DFT results

Calculations on LaCoO$_{3}$ [No. 15] with HSE06 hybrid DFT yield a HSE06 Young's modulus of 171 GPa, a shear modulus G of 64 GPa, a volumetric elastic modulus of 184.5 GPa and a minimum shear modulus of 17.1 GPa. As measured, LaCoO3 (R-3c) has a Young's modulus of 83 GPa (ceramic) and a bulk modulus of 122 GPa (295 K, lattice parameters under high pressure). With HSE06 hybrid DFT, we obtain for K$_{2}$BaMnV$_{2}$O$_{8}$ [No. 164] a HSE06 Young's modulus of 90 GPa, a shear modulus G of 35 GPa, a volumetric elastic modulus of 70 GPa and a minimum shear modulus of 28.9 GPa.